DFT results

1. zinc-blende aluminum monophosphide (space group F-43m), neutral antisite Al on the P sublattice, 32-atom cell: LDA calculated widest gap near the Fermi level 0.415 eV, calculated gap between filled and empty levels 0.000 eV; vs measured: undoped AlP (F-43m): band gap 2.5 eV
2. PtTe2, In substituting for Pt in a sheet, 14.3% In: PBE calculated widest gap near the Fermi level 0.630 eV, calculated gap between filled and empty levels 0.000 eV
3. ordered Mg0.25Zn0.75O (space group Pm), substitutional Ga impurity at the Zn site (site 2 of 3), 1 in 12: PBEsol calculated widest gap near the Fermi level 1.127 eV, calculated gap between filled and empty levels 0.000 eV; vs measured: Mg0.25Zn0.75O (alloy, P63mc): band gap 3.83 eV (film, optical absorption)
4. R8 elemental silicon: HSE06 calculated widest gap near the Fermi level 0.244 eV, calculated gap between filled and empty levels 0.244 eV; vs measured: Si (diamond, Fd-3m): band gap 1.11 eV (298 K)
5. RbMg2AsSe (space group I-4m2), under -1% of biaxial strain in the (001) plane (on the ordered crystal's own axes): AM05 calculated widest gap near the Fermi level 0.698 eV, calculated gap between filled and empty levels 0.698 eV
6. GeSi2N4 (space group Cc): HSE06+D3(BJ) calculated widest gap near the Fermi level 4.792 eV, calculated gap between filled and empty levels 4.792 eV
7. La2O3 (space group C2/m), Ba substituting for La, under -4.5% of biaxial strain in the (11-20) plane, 16.7% Ba: PBEsol0 calculated widest gap near the Fermi level 3.096 eV, calculated gap between filled and empty levels 2.491 eV, net spin moment of the cell 1 μB, largest spin moment on one atom 0.647 μB; vs measured: undoped La2O3 (P-3m1): band gap 5.5 eV (optical edge)
8. LiBaP (space group P-62m), Se substituting for P (next to 6 Ba and 3 Li), 16.7% Se: HSE06 (remark: doubtful: the moment doesn't fit the electron count, so bands are partly filled on this k-mesh) calculated widest gap near the Fermi level 1.070 eV, calculated gap between filled and empty levels 0.000 eV, net spin moment of the cell 0.750 μB, largest spin moment on one atom 0.042 μB
9. Rb2Hf2O5 (space group P4/mmm), neutral vacancy on the Rb sublattice (20-fold site), 36-atom cell: PBEsol (remark: doubtful: the moment doesn't fit the electron count, so bands are partly filled on this k-mesh) calculated widest gap near the Fermi level 2.072 eV, calculated gap between filled and empty levels 0.000 eV
10. MgZnO2 (space group R-3m): HSE06@PBE calculated widest gap near the Fermi level 4.469 eV, calculated gap between filled and empty levels 4.469 eV; vs measured: Mg0.5Zn0.5O (alloy): band gap 4.5 eV (film, metastable solid solution)
11. ordered Hf0.25Ti0.75O2 (space group C2/m), neutral vacancy on the O sublattice (site 3 of 3), 36-atom cell: PBEsol (remark: doubtful: the moment doesn't fit the electron count, so bands are partly filled on this k-mesh) calculated widest gap near the Fermi level 2.301 eV, calculated gap between filled and empty levels 0.000 eV
12. ordered Sn0.25Ge0.25Si0.5O2 (space group Cmm2), neutral vacancy on the Si sublattice (site 1 of 2), 24-atom cell: HSE06 calculated widest gap near the Fermi level 2.655 eV, calculated gap between filled and empty levels 0.079 eV, net spin moment of the cell 4 μB, largest spin moment on one atom 0.562 μB
13. InAlO3 (space group R3c), neutral interstitial F, 40-atom cell: LDA calculated widest gap near the Fermi level 2.084 eV, calculated gap between filled and empty levels 0.000 eV
14. CuAu-ordered Ga2PAs (space group P-4m2), neutral As-on-Ga antisite, 32-atom cell: PW91 calculated widest gap near the Fermi level 0.336 eV, calculated gap between filled and empty levels 0.336 eV; vs measured: undoped Ga2PAs (alloy, F-43m): band gap 2.0 eV (300 K)
15. InGaO3 (space group R32): PBE calculated widest gap near the Fermi level 1.386 eV, calculated gap between filled and empty levels 1.386 eV; vs measured: InGaO3 (β-Ga2O3 type, C2/m): band gap 3.3 eV (approximate)
16. tungstic oxide (space group Cmcm), neutral interstitial H, 32-atom cell: HSE06 calculated widest gap near the Fermi level 2.284 eV, calculated gap between filled and empty levels 2.284 eV, net spin moment of the cell 1 μB, largest spin moment on one atom 0.818 μB; vs measured: undoped WO3 (P21/c): band gap 2.7 eV
17. tungsten(IV) sulfide, neutral antisite S on the W sublattice in a sheet, 36-atom cell: HSE06 (remark: doubtful) calculated widest gap near the Fermi level 0.881 eV
18. boron nitride (space group P-6m2), neutral vacancy on the B sublattice (site 1 of 2), 36-atom cell: PBE0 calculated widest gap near the Fermi level 3.370 eV, calculated gap between filled and empty levels 0.000 eV, net spin moment of the cell 1.018 μB, largest spin moment on one atom 0.264 μB; vs measured: undoped BN (P-6m2): optical gap 6.04 eV (deep-UV cryogenic micro-photoluminescence of the exciton)
19. Ba2CoO4 (space group Pnma), neutral O interstitial, 28-atom cell: r2SCAN (remark: not the ground state) calculated widest gap near the Fermi level 0.871 eV, calculated gap between filled and empty levels 0.871 eV
20. Al2AsSb (space group P1), neutral Al vacancy (site 1 of 6), 24-atom cell: RPBE calculated widest gap near the Fermi level 0.316 eV, calculated gap between filled and empty levels 0.000 eV
21. sodium manganese(III) oxide (space group P2/c), substitutional Zn impurity at the Mn site, 1 in 8: r2SCAN calculated widest gap near the Fermi level 0.489 eV, calculated gap between filled and empty levels 0.489 eV
22. Sr2PdO3 (space group Immm), substitutional F impurity at the O site (next to 1 Pd), 1 in 15: PBEsol calculated widest gap near the Fermi level 0.219 eV, calculated gap between filled and empty levels 0.000 eV
23. Ba2ZnGe2O7 (space group P-421m), neutral Ge interstitial, 24-atom cell: LDA calculated widest gap near the Fermi level 1.878 eV, calculated gap between filled and empty levels 1.878 eV
24. gallium monosulfide, neutral antisite S on the Ga sublattice in a sheet, 36-atom cell: vdW-DF2 calculated widest gap near the Fermi level 1.411 eV, calculated gap between filled and empty levels 0.130 eV